{"compound": "uranium cobalt boride UCo4B", "space_group": "P6/mmm", "method": "DFT (LDA)", "remark": "doubtful", "magnetic moment [Bohr magnetons per atom]": 0.12}
{"compound": "tetragonal TaRu", "system": "pressure: 4 GPa", "method": "BLYP", "near-Fermi-level density of states (DOS, window half-width ≈ 0.2 eV) [states/eV per atom]": 1.085, "mean carrier speed at the Fermi energy [10⁵ m/s]": 4.662}
{"compound": "Zr5C4O", "space_group": "R-3m", "method": "SevenNet-l3i5 (machine-learned potential)", "remark": "without LO-TO splitting", "highest-frequency Γ mode without LO–TO splitting [cm^-1]": 607}
{"compound": "PtPd2Al", "space_group": "Fmmm", "method": "DFT-PBEsol", "near-Fermi-level density of states (DOS, window half-width ≈ 0.4 eV) [states/eV per atom]": 0.589}
{"compound": "scandium zinc aluminum oxide ScZn3AlO6", "space_group": "R3m", "system": "pressure: 1.5 GPa", "method": "evGW0@r²SCAN", "calculated lowest direct bandgap [eV]": 4.509}
{"compound": "Mg-Rh-Co-Ga compound MgRh4CoGa2", "space_group": "P4/mmm", "method": "DFT-HSE06", "calculated bandgap [eV]": 0.00}
{"compound": "gadolinium scandium zinc nitride GdSc2ZnN", "space_group": "P4/mmm", "method": "LDA+U", "magnetic moment [Bohr magnetons per atom]": 1.49}
{"compound": "B2PN", "space_group": "I-42d", "method": "DFT-r2SCAN", "formation energy per atom [eV per atom]": -0.49}
{"compound": "PdCu5P", "space_group": "P4/mmm", "method": "PET-OMat-S (machine-learned potential)", "polycrystalline shear modulus in the Voigt-Reuss-Hill approximation [GPa]": 36.11, "Young's modulus E in the Hill approximation [GPa]": 99.30, "elastic modulus C11 [GPa]": 172.6, "elastic modulus C12 [GPa]": 104.6, "elastic modulus C13 [GPa]": 118.6, "elastic modulus C33 [GPa]": 161.9}
{"compound": "Cd2Hg2Te3S", "space_group": "P1", "system": "-3% uniaxial strain along [001], other dimensions held", "method": "DFT-HSE06", "calculated bandgap [eV]": 0.76}
{"compound": "Nb-W-Mo compound NbW2Mo8", "space_group": "C2/m", "system": "(010) plane strained biaxially by -0.8%", "method": "DFT-HSE06", "volume per atom [Å^3/atom]": 15.5}
{"compound": "Mg2NiLi", "space_group": "Fm-3m", "method": "HSE12s", "volume per atom [Å^3/atom]": 15.8}
{"compound": "Fe-Al compound FeAl4", "space_group": "I4/m", "method": "PET-OMat-S (machine-learned potential)", "volume per atom [Å^3/atom]": 14.2}
{"compound": "Mn-Ni-Cu compound MnNi8Cu2", "space_group": "C2/m", "method": "DFT-r2SCAN", "formation energy per atom [eV per atom]": -0.03}
{"compound": "Co2SiGe", "space_group": "P21", "system": "on the lattice of Ru2SiGe", "method": "SevenNet-0 (machine-learned potential)", "B_0 [GPa]": 80}
{"compound": "InSe (indium(II) selenide)", "system": "two-dimensional crystal, uniaxial Δa/a_0 = +0.8%, with a the shortest lattice vector", "method": "GLLB-SC", "CBM effective mass [m₀]": 0.20}
{"compound": "Mo-Ir-Ni compound MoIr3Ni2", "space_group": "C2/m", "method": "MACE-MPA-0 (machine-learned potential)", "B_0 [GPa]": 294}
{"compound": "GdHgAsO", "space_group": "P4/nmm", "method": "DFT-r2SCAN", "magnetic moment [Bohr magnetons per atom]": 1.75}
{"compound": "Ta2P2SO", "space_group": "P-1", "method": "MACE-MPA-0 (machine-learned potential)", "formation energy per atom [eV per atom]": -1.04}
{"compound": "Ca2NiO3F", "space_group": "P4/nmm", "system": "at the lattice parameters of Sr2NiO3F", "method": "DFT-r2SCAN", "magnetic moment [Bohr magnetons per atom]": 0.14}
{"compound": "KVN2", "space_group": "Fd-3m", "method": "DFT-PBEsol", "polycrystalline shear modulus in the Voigt-Reuss-Hill approximation [GPa]": 31.00, "Young's modulus E in the Hill approximation [GPa]": 84.99, "elastic modulus C11 [GPa]": 132.7, "elastic modulus C12 [GPa]": 97.98, "elastic modulus C44 [GPa]": 45.72}
{"compound": "sodium scandium silver chloride NaScAg2Cl6", "space_group": "R3", "system": "pressure: 3 GPa", "method": "DFT-r2SCAN", "volume per atom [Å^3/atom]": 22.1}
{"compound": "perovskite magnesium metagermanate", "space_group": "Pnma", "method": "evGW@r²SCAN", "calculated bandgap [eV]": 6.30, "experiment": "MgGeO3 (Pbca): optical gap 5.68 eV (polycrystal, 295 K, diffuse reflectance)"}
{"compound": "tin hafnium fluoride Sn2HfF8", "space_group": "C2/m", "system": "(001) plane strained biaxially by +1.5%", "method": "GW (G0W0 from HSE06)", "calculated lowest direct bandgap [eV]": 7.072}